Computed values

Task: estimate the r²SCAN result for KScS2 (space group R-3m, no. 166).
Answer: computed energy band gap 2.1 eV

Q: What does HSE give for Ba2TiPtO6 (space group Fm-3m, no. 225) (using the Ba2ZrPtO6 cell parameters)?
A: The computed energy band gap is 2.2 eV.

Task: estimate the HSE06+D3(BJ) result for gallium(II) sulfide (space group R3m, no. 160) (+1.5% biaxial strain parallel to (0001)).
Answer: computed energy band gap 2.2 eV
As measured, GaS (3-layer polytype, R3m) has a band gap of 2.53 eV (nanostructure, optical).

Q: What does HSE06+D3(BJ) give for HfVSnS6 (space group R3)?
A: The computed energy band gap is 0.0 eV.

Task: estimate the r2SCAN+D3(BJ) result for iodine chloride (space group P2_1/c, no. 14).
Answer: computed energy band gap 2.0 eV

Q: What does GGA-PBEsol give for Rh2LiSi2 (space group P4/mbm, no. 127)?
A: The computed energy band gap is 0.0 eV.

Q: What does HSEsol+SOC give for Na2PbHgCl6 (space group R3, no. 146) (uniaxially strained by -0.75% along [1-100])?
A: The computed energy band gap is 3.1 eV.

Q: What does HISS give for YAl2CNO (space group R-3m) (on the lattice of ScAl2CNO)?
A: The computed energy band gap is 1.1 eV.

Q: What does DD-r2SCANH give for MgH4O2Br2 (space group C2/m, no. 12)?
A: The computed energy band gap is 7.8 eV.

Q: What does HISS+SOC give for Mg2ZnGa5 (space group Cmmm, no. 65)?
A: The computed energy band gap is 0.0 eV.

Task: estimate the GGA-PBEsol result for Na4Ag2PSb (space group Amm2).
Answer: computed energy band gap 0.6 eV

Task: estimate the AM05 result for GaAl4N2As3 (space group I-4m2, no. 119).
Answer: computed energy band gap 0.0 eV